Computed values

PBEsol run on CaAgSb [F-43m, No. 216] finished: volume = 25 Å³ per atom; vs measured: CaAgSb (Pnma): volume = 24.75 Å³/atom (diffraction)
PBEsol run on Ca2ZnPtN [P4/mmm, No. 123] finished: theoretical density = 6.676 g/cm^3, mean nearest-neighbour distance = 2.337 Å, lattice parameter a = 4.821 Å, lattice constant c = 3.796 Å, mean distance between the zinc site and the 2 closest atoms = 1.898 Å
LAK run on LaIrZn [P-6m2, No. 187] (remark: doubtful: it includes the strain energy of another functional's geometry) finished: formation energy from the elements = -0.7 eV/atom
rVV10 run on ZrPtSe2Te2 [P3m1, No. 156] (remark: without LO-TO splitting) finished: highest Γ-point phonon frequency = 223 cm-1
PET-MAD-S 1.6 (machine-learned potential) run on ordered Ga0.2Al0.8As0.2Sb0.8 [R3m, No. 160], -3% biaxial strain in the (0001) plane (remark: without LO-TO splitting) finished: highest Γ-point phonon frequency = 364 cm-1
HSE12 run on ordered Cs0.25Rb0.25K0.5CdAs [C2/m, No. 12] finished: direction-averaged hole mass m_h (harmonic mean) = 0.107 m₀
r2SCAN run on MgCu2SiSe4 [Pmn21], -1.2% uniaxial strain along [010] finished: longest Mg–X distance (X = first-shell neighbor) = 2.607 Å, average Poisson strain = 0.368 %
HSE06 run on Sr2AuBiO6 [C2/m], +1.6% biaxial strain in the (010) plane, other dimensions held finished: theoretical energy gap = 2.8 eV
PBEsol run on ScAlN2 [P3m1], -2.4% biaxial strain in the (0001) plane finished: lowest q = 0 optical phonon frequency ν_opt (minus sign if imaginary) = 90.33 cm-1, average κ_L at 300 K = 65.30 W/(m K), κ_L (⊥ c, 300 K) = 81.03 W/(m K), c-axis κ_lat at 300 K = 33.81 W/(m K), average lattice thermal conductivity of the isotopically pure crystal at 300 K = 65.33 W/(m K)
TM run on Mg2AgGaTe4 [I-42m, No. 121], +1.5% uniaxial strain along [001] finished: theoretical energy gap = 1.6 eV
MS2 run on NaGaSe2 [I-42d, No. 122] (remark: doubtful: it includes the strain energy of another functional's geometry) finished: formation energy from the elements = -0.9 eV/atom
r2SCAN run on ReAlPb [P4/nmm, No. 129] finished: formation energy from the elements = 0.2 eV/atom
PET-MAD-S 1.6 (machine-learned potential) run on Cs2SrCaBr6 [Fm-3m] finished: Voigt–Reuss–Hill shear modulus = 10.79 GPa, Hill-averaged Young's modulus = 27.49 GPa, second-order elastic constant C11 = 47.67 GPa, second-order elastic constant C12 = 6.50 GPa, second-order elastic constant C44 = 6.79 GPa, ν (Hill average) = 0.274
r2SCAN run on Ni2PdS4 [Cmmm, No. 65] finished: volume = 16 Å³ per atom
MACE-MPA-0 (machine-learned potential) run on LaInS2 [P6_3/mmc, No. 194] finished: second-order elastic constant C44 = 11.76 GPa, ν (Hill average) = 0.266, longitudinal acoustic velocity (polycrystalline average) = 3.373 km s⁻¹, aggregate shear-wave velocity V_S = 1.904 km s⁻¹, Debye temperature from elastic wave velocities = 203.5 K
MACE-MPA-0 (machine-learned potential) run on stannite Cu2HgGeS4 [I-42m] finished: lowest q = 0 optical phonon frequency ν_opt (minus sign if imaginary) = 41.60 cm-1
PET-OMat-S (machine-learned potential) run on LuZrTi4Co6 [I4/mmm, No. 139] finished: formation energy from the elements = -0.3 eV/atom
PBEsol run on Y2Sc3In2N7 [R3m], -4.5% biaxial strain in the (0001) plane finished: strain-induced change in total energy = 72.79 meV/atom, mean biaxial stress (tension positive) = -22.28 GPa
PET-OMat-S (machine-learned potential) run on ordered Mg0.25Zn0.75Se0.5Te0.5 [Pm, No. 6], on the lattice of CdZn3Se2Te2 (remark: without LO-TO splitting) finished: highest Γ-point phonon frequency = 257 cm-1
vdW-DF-cx run on Co2GaGe2 [P-3m1, No. 164] finished: formation energy from the elements = -0.3 eV/atom
r2SCAN run on ordered TiAuIn0.5Ga1.5 [Fmmm, No. 69] finished: mean density of states in a window of roughly ±0.4 eV centred on E_F = 0.473 states/eV per atom, ω_max(Γ) of the simulation cell = 262.9 cm-1, mixing energy relative to TiAuIn2 and TiAuGa2 in the P4/mmm structure = 30.26 meV/atom
PET-MAD-S 1.6 (machine-learned potential) run on ordered Ga0.4Al0.6P0.4As0.6 [R3m, No. 160] finished: B_0 = 71 GPa
TASK run on Cd2HgSTe2 [Imm2] finished: direction-averaged hole mass m_h (harmonic mean) = 0.240 m₀
PBEsol run on LaPdGe [I4_1md, No. 109] finished: volume = 22 Å³ per atom